Computed values

Formula & Space group & System & Functional & Remark & Result & observed \\
\hline
Co$_2$FePd & P4/mmm, #123 & - & MS2 & - & total magnetic moment per atom 1.65 μ_B/atom & - \\
SnZr2Te6 & P-3m1 & on the lattice of SnPt2Te6 & rev-vdW-DF2 & - & calculated bandgap energy 0.00 eV & - \\
WSSe & - & sheet & GFN1-xTB (tight binding) & - & directionally averaged hole effective mass (harmonic mean) 0.729 m_0 & - \\
CsCuO$_2$ & Cmcm, #63 & -0.75% equibiaxial strain in (001) & DFT-PBEsol & doubtful & directionally averaged hole effective mass (harmonic mean) 3.503 m_0 & - \\
HIK$_2$ & P4/mmm, #123 & under 1 GPa pressure & DFT-PBE & - & calculated bandgap energy 2.44 eV & - \\
Ga$_4$S$_3$Se & P3m1, #156 & +1.5% equibiaxial strain in (0001) & PBE0@PBE & - & calculated bandgap energy 2.48 eV & - \\
AuPd & R$\bar{3}$m, #166 & +0.75% equibiaxial strain in (10$\bar{1}$0) & DFT-PBE & - & volume per atom 16.7 Å³ per atom & - \\
Cu$_9$Fe$_3$Nd$_2$P$_7$ & P$\bar{6}$, #174 & - & DFT-PBE & - & E$_{form}$ -0.37 eV/atom & - \\
silver metaniobate & Cmcm, #63 & [001] axis strained uniaxially by +0.5% & DFT-PBEsol & - & volume per atom 11.9 Å³ per atom & unstrained AgNbO3 (Pbcm): volume 12.15 Å³/atom (292 K, diffraction) \\
Cu$_3$Ni$_3$Sn$_2$ & Amm2, #38 & +1.5% equibiaxial strain in (001) & DFT-PBEsol & - & volume per atom 13.3 Å³ per atom & - \\
silver aluminum disulfide & P3m1, #156 & [1$\bar{1}$00] axis strained uniaxially by +2% & AM05 & - & electron effective mass m* 0.37 m_0 & - \\
Al$_3$AsN$_2$ & P3m1, #156 & - & DFT-r2SCAN & - & density of electronic states g(E) within roughly 0.2 eV on either side of the Fermi level 0.160 states/eV per atom & - \\
GeO$_6$Ti$_2$ & C2, #5 & - & DFT-HSE06 & - & calculated minimum vertical band gap 5.537 eV & - \\
Ca$_2$O$_5$Zn$_3$ & Immm, #71 & under 4 GPa pressure & DFT-PBE & - & unit-cell edge length a 3.149 Å; lattice constant b 4.182 Å; c lattice constant 18.14 Å; ρ$_{calc}$ 4.953 g/cm3; average nearest-neighbour interatomic distance 2.079 Å & - \\
titanium(II) oxide & P6$_3$/mmc, #194 & - & DFT-PBE & doubtful: it includes the strain energy of another functional's geometry & relative energy vs. the C2/m polymorph 69.36 meV per atom & - \\
BaHfO$_6$SrTi & P4/mmm, #123 & - & optB88-vdW & doubtful: it includes the strain energy of another functional's geometry & relative energy E$_{rel}$ (reference: P42/mmc ordering) -5.503 meV per atom & - \\
WRe2S3Se3 & - & sheet, -1% biaxial strain in its plane & DFT-PBEsol & doubtful & ionization energy 4.45 eV & - \\
AlBi₂In & No. 25 & fixed InAlSb₂ cell & DFT-PBE & - & density of electronic states g(E) within roughly 0.2 eV on either side of the Fermi level 0.422 states/eV per atom; Fermi velocity averaged over the Fermi surface 9.654 10⁵ m/s & - \\
GeSeSnTe & Pmn2$_1$, #31 & [100] axis strained uniaxially by +1.5% & rev-vdW-DF2 & - & longest center-to-vertex distance in the Sn coordination polyhedron 3.498 Å; average lateral strain -0.532 % & - \\
Si$_3$Sn & P$\bar{4}$m2, #115 & - & PET-OMat-S (machine-learned potential) & - & volume per atom 23.8 Å³ per atom & - \\
AgIn$_3$Ni$_2$ & Cmmm, #65 & - & rSCAN & doubtful: it includes the strain energy of another functional's geometry & E$_{form}$ -0.13 eV/atom & - \\
KO$_6$Ti$_2$Y & Amm2, #38 & - & DFT-PBEsol & - & electron effective mass m* 1.19 m_0 & - \\
Al2NP & R3m & - & MACE-MPA-0+D3(BJ) (machine-learned potential) & - & minimum optical phonon frequency ω$_{min}$ at the Γ point (imaginary modes negative) 73.84 cm⁻¹ & - \\
TiVO4 & - & sheet, +0.75% uniaxial strain in its plane, at right angles to a shortest lattice vector & CHGNet 0.3.0 (machine-learned potential) & - & strain-induced change in total energy 0.372 meV per atom; in-plane uniaxial stress (+ tensile, − compressive) 0.564 N/m & - \\
ScInO3 & R32 & +0.5% uniaxial strain along [1-100] & SevenNet-l3i5 (machine-learned potential) & - & volume per atom 12.6 Å³ per atom & - \\
MoNi & P2/m, #10 & - & SevenNet-l3i5 (machine-learned potential) & - & volume per atom 13.3 Å³ per atom & - \\
CrCu$_2$O$_4$ & C2/c, #15 & - & vdW-DF-cx & doubtful: the cells may be in different spin or electronic states, so their differences needn't come from the stated change & total magnetic moment per atom 0.14 μ_B/atom & - \\
Cd$_4$MgSe$_2$Te$_3$ & I$\bar{4}$m2, #119 & [110] axis strained uniaxially by +1.5% & HSEsol & - & calculated minimum vertical band gap 1.513 eV & - \\
Al$_5$InN$_6$ & Cm, #8 & [100] axis strained uniaxially by -1% & PET-OMAD-S (machine-learned potential) & - & strain-induced change in total energy 0.922 meV per atom; longitudinal stress in uniaxial tension (+) or compression (−) -2.628 GPa & - \\
GeN$_4$Sn$_2$ & P2$_1$/m, #11 & - & DFT (LDA) & - & electron effective mass m* 0.15 m_0 & - \\
thallous iodide & F$\bar{4}$3m, #216 & - & DFT (LDA) & - & E − E(CsCl-type) 191.2 meV per atom & - \\
Al$_2$Ga$_3$N$_6$Sc & P31m, #157 & biaxially strained by +1% in the (0001) plane, cell otherwise fixed & SCAN & - & calculated minimum vertical band gap 2.950 eV & - \\